Simulation summary

As2SSe2 in R-3m, rhombohedral, -1.5% biaxial strain in the (0001) plane | LDA | average volume per atom: 20.7 A^3/atom
ordered Ta0.75Nb0.25Cr2 in P-4m2, tetragonal | PET-OMat-S (machine-learned potential) | polycrystalline transverse sound velocity: 2.600 km/s | θD from elastic constants: 362.8 K
InGa3P2As2 in R3m, rhombohedral, +3.38% shear strain between [0001] and [1-100] | DD-r2SCANH | calculated energy band gap: 1.04 eV
gallium chloride (GaCl3) in P-1, triclinic | SevenNet-0+D3(BJ) (machine-learned potential) | average volume per atom: 30.0 A^3/atom [measured: GaCl3 (C2/m): volume 29.31 Å³/atom (diffraction)]